DFT results

CsMgBeF5 [P1] | PET-MAD-S 1.6 (machine-learned potential) (remark: without LO-TO splitting) | highest zone-center phonon frequency 936 cm⁻¹
ZnHg3S2Se2 [No. 5] | r²SCAN+D3(BJ) | volume 25.4 Å³ per atom
KBe2BO3F2 [No. 155] | DFT-HSE06 | calculated smallest direct gap 8.141 eV [lab value: optical gap 8.45 eV (UV absorption edge)]
In2AlNP2 [I-4m2] | PET-OMAD-S (machine-learned potential) | bulk modulus 88 GPa
ZrTiV2N4 [Pmmm] | DFT-r2SCAN | density of states within about 0.2 eV of the Fermi level 0.626 states/eV per atom
PbO2 [I41/amd], +3% biaxial strain in the (100) plane, other dimensions held | DFT-PBEsol | density of states within about 0.2 eV of the Fermi level 0.739 states/eV per atom | energy relative to the unstrained cell 20.33 meV/atom | mean in-plane stress, positive in tension 6.154 GPa
Hf2InS [R3m] | SOGGA11 | density of states within about 0.2 eV of the Fermi level 0.485 states/eV per atom | mean Fermi velocity 4.466 10⁵ m/s
Ga5P3Sb2 [No. 160] | DFT-r2SCAN (remark: doubtful) | lattice thermal conductivity along the c axis at 300 K 14.54 W/(m K)